DFT results

CaPbF4 (P4/mmm)
functional: GGA-PBEsol
cell volume per atom: 15.2 Å³/atom

tetragonal Sn3AuBa (I4mm)
functional: PET-MAD-S 1.6 (machine-learned potential)
cell volume per atom: 28.7 Å³/atom
measured: volume 27.75 Å³/atom (293 K, diffraction)

orthorhombic SiO2 (silica) (C222_1)
functional: PET-OMAD-S (machine-learned potential)
cell volume per atom: 15.3 Å³/atom
measured: volume 15.08 Å³/atom (diffraction)

orthorhombic CuNiLaCa (Amm2), under uniaxial strain of -1.5% in the [001] direction
functional: PET-OMAD-S (machine-learned potential)
remark: doubtful: it relaxed to a cell whose proportions differ from the given one's by over 8%
cell volume per atom: 21.9 Å³/atom

tetragonal Zr2N (P4_2/mnm)
functional: PET-OMAD-S (machine-learned potential)
cell volume per atom: 15.7 Å³/atom

cubic PtV3N (Pm-3m)
functional: GGA-PBEsol
cell volume per atom: 11.8 Å³/atom

scheelite-type zirconium silicate, +1.6% (001) biaxial strain
functional: rigid-ion Morse (force field)
cell volume per atom: 10.1 Å³/atom
measured: unstrained ZrSiO4 (I41/a): volume 10.09 Å³/atom (diffraction)

tetragonal AlCoTi (I4mm), under uniaxial strain of -0.5% in the [001] direction
functional: r²SCAN
cell volume per atom: 13.4 Å³/atom

chalcopyrite silver aluminum telluride, -1.6% (110) biaxial strain
functional: r²SCAN
cell volume per atom: 30.2 Å³/atom
measured: unstrained AgAlTe2 (I-42d): volume 29.31 Å³/atom (diffraction)

orthorhombic CoSi2 (cobalt disilicide) (Cmce)
functional: GGA-PBEsol
cell volume per atom: 12.2 Å³/atom
measured: CoSi2 (Fm-3m): volume 12.87 Å³/atom (diffraction)

Zn3Cd (Pm-3m)
functional: r²SCAN+rVV10+SOC
cell volume per atom: 15.9 Å³/atom

trigonal Ta2LiNaS4 (P-3m1), -1.5% (0001) biaxial strain
functional: GGA-PBEsol
cell volume per atom: 16.0 Å³/atom

tetragonal GePbS4 (I-4)
functional: GGA-PBEsol
cell volume per atom: 26.1 Å³/atom

cubic BiSnAu (F-43m)
functional: TM
cell volume per atom: 26.4 Å³/atom

rock salt aluminum phosphide
functional: BLYP
cell volume per atom: 17.6 Å³/atom

orthorhombic ordered W0.25Mo0.75 (Immm)
functional: SG4
cell volume per atom: 15.5 Å³/atom

tetragonal AgRu4Nb3 (I4/mmm)
functional: HSE
cell volume per atom: 15.4 Å³/atom

trigonal Sn2Au2LaBa (P-3m1), under uniaxial strain of +1.5% in the [0001] direction
functional: r²SCAN
cell volume per atom: 29.1 Å³/atom

tetragonal Sc2O (P4/nmm)
functional: HSE03
cell volume per atom: 15.4 Å³/atom

rhombohedral Cs2SN2 (R-3m)
functional: SCAN
cell volume per atom: 28.7 Å³/atom

hexagonal BaAl2O4 (barium aluminate) (P6_322), under uniaxial strain of -0.75% in the [1-100] direction
functional: B3LYP+SOC
cell volume per atom: 15.2 Å³/atom
measured: unstrained BaAl2O4 (P6322): volume 14.82 Å³/atom (diffraction)

rhombohedral GaIn4As4Sb (R3m)
functional: r²SCAN
cell volume per atom: 28.7 Å³/atom

ZnIn2GeO6 (R3)
functional: r²SCAN+D3(BJ)
cell volume per atom: 11.1 Å³/atom

orthorhombic AuBa2 (Cmce)
functional: AM05
remark: doubtful: it relaxed to a cell whose proportions differ from the given one's by over 8%
cell volume per atom: 44.0 Å³/atom

tetragonal TlKTe2 (I4/mcm)
functional: GGA-PBEsol
cell volume per atom: 33.5 Å³/atom

tetragonal CoNbTiSi2 (I-4m2), at 5 GPa
functional: GGA-PBEsol
cell volume per atom: 14.5 Å³/atom

rhombohedral Zn2HgMgS4 (R3m), -2.4% (0001) biaxial strain
functional: LDA
cell volume per atom: 20.4 Å³/atom

ScTaC2 (R3m)
functional: GGA-PBEsol
cell volume per atom: 11.9 Å³/atom

tetragonal InTa3 (P4/mmm), +1.2% (100) biaxial strain
functional: HSE
cell volume per atom: 18.9 Å³/atom

tetragonal MgGa3Ba (I4mm)
functional: HISS
cell volume per atom: 23.9 Å³/atom

cubic GaV6Sb (Pm-3)
functional: r²SCAN+SOC
cell volume per atom: 14.2 Å³/atom

trigonal In6PAs2Sb3 (P3m1)
functional: GGA-PBEsol
cell volume per atom: 30.9 Å³/atom